First-principles data

PBE+U gives Cs2 Fe2 O5 Rb4 (C2/m, No. 12) a volume per atom of 24.4 Å^3/atom. rev-vdW-DF2 gives S2 Sn1 Zn1 (R3m, No. 160) a volume per atom of 24.7 Å^3/atom. vdW-DF-cx predicts that Bi1 Cl1 Mn2 (P4mm, No. 99) has a volume per atom of 22.5 Å^3/atom. GGA-PBE gives Bi1 Sb1 Se3 (Cc, No. 9) (-2% biaxial strain in the (100) plane) a volume per atom of 29.9 Å^3/atom. optB88-vdW predicts that nordenskiöldine (CaB₂SnO₆) (at 3 GPa) has a volume per atom of 11.0 Å^3/atom. As measured, CaB2SnO6 (R-3) at ambient pressure has a volume of 10.96 Å³/atom (diffraction). SevenNet-l3i5 (machine-learned potential) gives B8 Co1 Mn1 (P2/m, No. 10) (+3% biaxial strain in the (001) plane) a volume per atom of 7.7 Å^3/atom. LAK gives Al3 Ir1 Ni1 Rh1 (P3m1, No. 156) a volume per atom of 13.2 Å^3/atom. PET-OMat-S (machine-learned potential) gives Al2 La1 N4 Sc1 (R3̄m, No. 166) a volume per atom of 11.4 Å^3/atom.